First-principles data

Calculations on In8N5P3 in P3m1, #156 (-1.5% biaxial strain in the (0001) plane) with PBE yield a volume of 19 Å³ per atom.
With PBE, we obtain for CaPbTi2O6 in P4mm, #99 (+0.75% uniaxial strain along [110]) a mean transverse strain of -0.422 %.
With HSE06@PBE, we obtain for ZnGeCl6 in R-3, #148 a calculated smallest direct gap of 2.438 eV.
With PBEsol, we obtain for PtNi3GeSi3 in Pm, #6 (+2% biaxial strain in the (001) plane) a volume of 13 Å³ per atom.
With PBEsol, we obtain for Pt3Mg3Sn2 in Pmm2, #25 (remark: doubtful: it includes the strain energy of another functional's geometry) an energy of formation of -0.4 eV per atom.
Calculations on AlNbO4 in Cmmm (+3% uniaxial strain along [001], other dimensions held) with PBE yield an energy relative to the unstrained cell of 13.46 meV/atom and a uniaxial stress, positive in tension of 13.52 GPa.
Calculations on ordered Mg0.5Zn0.5O in Pm, #6 (+0.5% biaxial strain in the (001) plane) with rigid-ion Morse (force field) yield an energy relative to the unstrained cell of 0.518 meV/atom and a mean in-plane stress, positive in tension of 1.790 GPa.
With LDA, we obtain for Ga3AsSb2 in I-4m2 a calculated band gap of 0.0 eV.
With WC, we obtain for InBN2 in P-6m2, #187 a density of states within about 0.2 eV of the Fermi level of 0.118 states/eV per atom.
With PBEsol, we obtain for Pb5Sn5S6Te4 in Cm (+2.4% biaxial strain in the (100) plane) a volume of 29 Å³ per atom.
With WC, we obtain for gallium monoarsenide (-3% uniaxial strain along [001]) (remark: without LO-TO splitting) a top optical phonon of 269 cm⁻¹. Measurements on unstrained GaAs (F-43m) find a highest zone-centre phonon of 268.2 cm⁻¹ (far-infrared ellipsometry).
Calculations on Sr2BN2Cl in R-3m, #166 with PET-OMAD-S (machine-learned potential) yield an energy of formation of -1.5 eV per atom.
Calculations on fluorite-type titanium(II) hydride with PBE yield a volume of 7 Å³ per atom. In the lab, it shows a volume of 7.25 Å³/atom (diffraction).
With MACE-MPA-0 (machine-learned potential), we obtain for double perovskite Ba2AgO6I a longitudinal speed of sound in a polycrystal of 4.135 km/s, a transverse speed of sound in a polycrystal of 2.216 km/s and an elastic Debye temperature of 292.9 K.
Calculations on TaNb3P4 in Pm with r2SCAN yield a density of states within about 0.2 eV of the Fermi level of 0.621 states/eV per atom.
Calculations on ordered Zr0.5Ti0.5Ge0.5Si1.5 in C2, #5 with PBE yield an energy of formation of -0.5 eV per atom.
Calculations on C2Si5 in Imma, #74 with PET-OMat-S (machine-learned potential) yield a volume of 19 Å³ per atom.
Calculations on magnesium thioaluminate in Fd-3m, #227 with LDA yield a volume of 18 Å³ per atom. Experimentally, MgAl2S4 (Pnma) has a volume of 19.10 Å³/atom (diffraction).
With GW (G₀W₀@PBE), we obtain for InMgBiH6 in P3m1, #156 a calculated band gap of 1.2 eV.
With r2SCAN, we obtain for fluorite-type nickel disilicide (remark: without LO-TO splitting) a top optical phonon of 333 cm⁻¹.
Calculations on W2MoO9 in P-3m1, #164 (+1.6% uniaxial strain along [0001], other dimensions held) with PBEsol yield a mean distance to the nearest neighbour of 1.909 Å, a shortest distance from W to its first shell of neighbours of 1.914 Å and a longest distance from W to its first shell of neighbours of 1.914 Å.
Calculations on ReSeO6 in P6/mmm, #191 (at 1.5 GPa) with LDA yield a volume of 14 Å³ per atom.
Calculations on InGa4As5 in I-4m2 (-2% biaxial strain in the (110) plane) with PBEsol yield an energy relative to the unstrained cell of 6.724 meV/atom and a mean in-plane stress, positive in tension of -2.254 GPa.
With LDA, we obtain for Ti3Rh5 in Pbam, #55 (+2.25% shear strain between [100] and [001]) a density of states within about 0.4 eV of the Fermi level of 0.524 states/eV per atom.